Computed values

When Pd2NiPt3Ca3Ge6 (F222) is calculated with DFT-PBEsol, the ρ is 8.638 g/cm^3, the average nearest-neighbor distance ⟨dNN⟩ is 2.580 Å, the cell length a is 6.000 Å, the b-axis lattice constant is 10.07 Å, the lattice constant c is 17.98 Å and the avg. distance from Pd to its 4 NNs is 2.521 Å.

We ran DFT-r2SCAN on NiVZr6O2 (Amm2) and found that its ρ is 6.885 g/cm^3, its average nearest-neighbor distance ⟨dNN⟩ is 2.382 Å, its cell length a is 8.788 Å, its b-axis lattice constant is 3.325 Å, its lattice constant c is 11.37 Å and its avg. distance from Ni to its 6 NNs is 2.688 Å.

When Mn9Fe3Co2Ge2 (Pm) is calculated with DFT-r2SCAN (remark: doubtful), the ρ is 7.852 g/cm^3, the average nearest-neighbor distance ⟨dNN⟩ is 2.465 Å, the cell length a is 7.115 Å, the b-axis lattice constant is 4.101 Å, the lattice constant c is 7.118 Å and the β angle of the conventional unit cell is 109.6 degrees.

We ran DFT-HSE06 on SnMgO3 (Cmcm) and found that its ρ is 5.882 g/cm^3, its average nearest-neighbor distance ⟨dNN⟩ is 2.054 Å, its cell length a is 2.993 Å, its b-axis lattice constant is 9.768 Å, its lattice constant c is 7.378 Å and its avg. distance from Sn to its 6 NNs is 2.067 Å.

We ran DFT-r2SCAN on C3Sn3Si2 (Cm) and found that its ρ is 5.550 g/cm^3, its average nearest-neighbor distance ⟨dNN⟩ is 2.076 Å, its cell length a is 7.326 Å, its b-axis lattice constant is 7.224 Å, its lattice constant c is 6.173 Å and its β angle of the conventional unit cell is 124.8 degrees.

When Nb12VTaZr2 (Imm2) is calculated with DFT-r2SCAN, the ρ is 8.682 g/cm^3, the average nearest-neighbor distance ⟨dNN⟩ is 2.816 Å, the cell length a is 6.691 Å, the b-axis lattice constant is 9.201 Å, the lattice constant c is 9.501 Å and the avg. distance from Ta to its 14 NNs is 3.076 Å.

We ran DFT-r2SCAN on MgCd3Pt6Si2 (R3m) and found that its ρ is 13.30 g/cm^3, its average nearest-neighbor distance ⟨dNN⟩ is 2.574 Å, its cell length a is 5.504 Å, its lattice constant c is 22.68 Å, its avg. distance from Mg to its 16 NNs is 3.089 Å and its avg. distance from Cd to its 16 NNs is 3.098 Å.

When K2Sc2TeSeS2 (Cm) is calculated with DFT-r2SCAN, the ρ is 3.498 g/cm^3, the average nearest-neighbor distance ⟨dNN⟩ is 2.822 Å, the cell length a is 15.30 Å, the b-axis lattice constant is 3.990 Å, the lattice constant c is 6.891 Å and the β angle of the conventional unit cell is 97.92 degrees.

When Zn3Fe3Nb2Zr4 (C2/m) is calculated with DFT-r2SCAN, the ρ is 7.573 g/cm^3, the average nearest-neighbor distance ⟨dNN⟩ is 2.728 Å, the cell length a is 13.71 Å, the b-axis lattice constant is 4.566 Å, the lattice constant c is 6.407 Å and the β angle of the conventional unit cell is 90.26 degrees.

We ran DFT-r2SCAN on Pd5Ag3Pt2Nb2 (Cm) and found that its ρ is 12.53 g/cm^3, its average nearest-neighbor distance ⟨dNN⟩ is 2.742 Å, its cell length a is 8.040 Å, its b-axis lattice constant is 7.658 Å, its lattice constant c is 6.485 Å and its β angle of the conventional unit cell is 108.1 degrees.

When Sn5GeSi6N16 (P1) is calculated with DFT-r2SCAN, the ρ is 4.833 g/cm^3, the average nearest-neighbor distance ⟨dNN⟩ is 1.792 Å, the cell length a is 5.969 Å, the b-axis lattice constant is 8.365 Å, the lattice constant c is 8.385 Å and the avg. distance from Ge to its 4 NNs is 1.826 Å.

When In4Ni4Co4ZrHf3 (P-43m) is calculated with DFT-r2SCAN, the ρ is 10.49 g/cm^3, the average nearest-neighbor distance ⟨dNN⟩ is 2.707 Å, the cell length a is 6.269 Å, the avg. distance from Hf to its 8 NNs is 2.710 Å and the avg. distance from Zr to its 8 NNs is 2.730 Å.

We ran DFT-r2SCAN on ordered Hf0.75Zr0.25Re2 (P3m1) and found that its ρ is 17.11 g/cm^3, its average nearest-neighbor distance ⟨dNN⟩ is 2.731 Å, its cell length a is 5.250 Å, its lattice constant c is 8.604 Å, its avg. distance from Hf to its 16 NNs is 3.111 Å and its avg. distance from Zr to its 16 NNs is 3.115 Å.

We ran DFT-r2SCAN on GaSc2Y3Se6 (Cm) and found that its ρ is 5.392 g/cm^3, its average nearest-neighbor distance ⟨dNN⟩ is 2.782 Å, its cell length a is 6.846 Å, its b-axis lattice constant is 11.85 Å, its lattice constant c is 7.207 Å and its β angle of the conventional unit cell is 108.5 degrees.

We ran DFT-HSE06 on Bi3Cs3S3Te2Se (Cm) and found that its ρ is 5.825 g/cm^3, its average nearest-neighbor distance ⟨dNN⟩ is 3.014 Å, its cell length a is 7.544 Å, its b-axis lattice constant is 13.08 Å, its lattice constant c is 8.794 Å and its β angle of the conventional unit cell is 106.9 degrees.

We ran DFT-r2SCAN on BaSrCaPbSe4 (P2/m) and found that its ρ is 5.282 g/cm^3, its average nearest-neighbor distance ⟨dNN⟩ is 3.110 Å, its cell length a is 7.678 Å, its b-axis lattice constant is 4.442 Å, its lattice constant c is 7.705 Å and its β angle of the conventional unit cell is 109.5 degrees.

We ran DFT-PBEsol on Ca2Rh2Fe2As3P (C2) and found that its ρ is 6.625 g/cm^3, its average nearest-neighbor distance ⟨dNN⟩ is 2.464 Å, its cell length a is 5.631 Å, its b-axis lattice constant is 10.31 Å, its lattice constant c is 5.640 Å and its β angle of the conventional unit cell is 90.33 degrees.

We ran DFT-HSE06 on In2Al2BAs5 (Cm) and found that its ρ is 4.899 g/cm^3, its average nearest-neighbor distance ⟨dNN⟩ is 2.346 Å, its cell length a is 13.13 Å, its b-axis lattice constant is 3.971 Å, its lattice constant c is 9.870 Å and its β angle of the conventional unit cell is 118.2 degrees.

When Co4Ir4NbTi3 (Imm2) is calculated with DFT-r2SCAN, the ρ is 13.00 g/cm^3, the average nearest-neighbor distance ⟨dNN⟩ is 2.474 Å, the cell length a is 4.155 Å, the b-axis lattice constant is 10.61 Å, the lattice constant c is 7.195 Å and the avg. distance from Nb to its 11 NNs is 2.642 Å.

We ran DFT-r2SCAN on Ru2PbBaO6 (P3m1) and found that its ρ is 7.231 g/cm^3, its average nearest-neighbor distance ⟨dNN⟩ is 2.094 Å, its cell length a is 5.779 Å, its lattice constant c is 5.103 Å, its avg. distance from Ba to its 9 NNs is 2.865 Å and its avg. distance from Pb to its 9 NNs is 2.820 Å.

We ran DFT-r2SCAN on CSi3 (Cmme) and found that its ρ is 2.429 g/cm^3, its average nearest-neighbor distance ⟨dNN⟩ is 2.000 Å, its cell length a is 3.552 Å, its b-axis lattice constant is 8.775 Å, its lattice constant c is 8.446 Å and its avg. distance from C to its 4 NNs is 1.944 Å.

When Ni7Co5B4 (P1) is calculated with DFT-r2SCAN, the ρ is 8.496 g/cm^3, the cell length a is 4.161 Å, the b-axis lattice constant is 6.270 Å and the lattice constant c is 6.296 Å.

When TiZrHfTe4Se2 (Cm) is calculated with r2SCAN+D3(BJ), the ρ is 6.500 g/cm^3, the average nearest-neighbor distance ⟨dNN⟩ is 2.707 Å, the cell length a is 14.49 Å, the b-axis lattice constant is 3.834 Å, the lattice constant c is 9.590 Å and the β angle of the conventional unit cell is 109.0 degrees.

We ran DFT-r2SCAN on VNbP8 (C2) and found that its ρ is 3.926 g/cm^3, its average nearest-neighbor distance ⟨dNN⟩ is 2.246 Å, its cell length a is 5.328 Å, its b-axis lattice constant is 11.22 Å, its lattice constant c is 5.926 Å and its β angle of the conventional unit cell is 110.8 degrees.

We ran DFT-r2SCAN on Ti3ZrLu4O14 (R-3m) and found that its ρ is 7.418 g/cm^3, its average nearest-neighbor distance ⟨dNN⟩ is 2.023 Å, its cell length a is 7.150 Å, its lattice constant c is 17.58 Å, its avg. distance from Ti to its 6 NNs is 1.953 Å and its avg. distance from Zr to its 6 NNs is 2.079 Å.

Experimentally, FeSbS (P21/c) has a density of 6.91 g/cm³ (gudmundite, calculated from X-ray cell) and a = 6.049, b = 5.934, c = 6.051 Å (single crystal, single-crystal X-ray diffraction, on the paper's own axes). We ran DFT-HSE06 on arsenopyrite-type FeSbS and found that its ρ is 7.211 g/cm^3, its average nearest-neighbor distance ⟨dNN⟩ is 2.297 Å, its cell length a is 5.956 Å, its b-axis lattice constant is 5.908 Å, its lattice constant c is 5.941 Å and its β angle of the conventional unit cell is 112.5 degrees.

When NiCoPdPt3Si6 (Pm) is calculated with DFT-r2SCAN, the ρ is 10.12 g/cm^3, the average nearest-neighbor distance ⟨dNN⟩ is 2.366 Å, the cell length a is 4.882 Å, the b-axis lattice constant is 3.333 Å, the lattice constant c is 9.864 Å and the β angle of the conventional unit cell is 90.08 degrees.

When PdRh2Ir4Cr (P-4m2) is calculated with DFT-r2SCAN, the ρ is 16.79 g/cm^3, the average nearest-neighbor distance ⟨dNN⟩ is 2.678 Å, the avg. distance from Rh to its 12 NNs is 2.706 Å and the avg. distance from Ir to its 12 NNs is 2.706 Å.

We ran DFT-r2SCAN on ordered Ba0.5Sr0.5S6 (C2) and found that its ρ is 2.628 g/cm^3, its average nearest-neighbor distance ⟨dNN⟩ is 2.184 Å, its cell length a is 10.19 Å, its b-axis lattice constant is 8.662 Å, its lattice constant c is 9.253 Å and its β angle of the conventional unit cell is 109.4 degrees.

When CoPt3CuNi3 (C2) is calculated with DFT-r2SCAN, the ρ is 14.45 g/cm^3, the average nearest-neighbor distance ⟨dNN⟩ is 2.549 Å, the cell length a is 5.251 Å, the b-axis lattice constant is 14.75 Å, the lattice constant c is 5.251 Å and the β angle of the conventional unit cell is 92.30 degrees.

When Ag4CuNiIr (Cm) is calculated with DFT-r2SCAN, the ρ is 11.84 g/cm^3, the average nearest-neighbor distance ⟨dNN⟩ is 2.616 Å, the cell length a is 9.416 Å, the b-axis lattice constant is 2.707 Å, the lattice constant c is 8.223 Å and the β angle of the conventional unit cell is 93.67 degrees.

We ran DFT-r2SCAN on Sc5SiSe3S (Cm) and found that its ρ is 4.350 g/cm^3, its average nearest-neighbor distance ⟨dNN⟩ is 2.641 Å, its cell length a is 12.12 Å, its b-axis lattice constant is 5.409 Å, its lattice constant c is 8.566 Å and its β angle of the conventional unit cell is 134.8 degrees.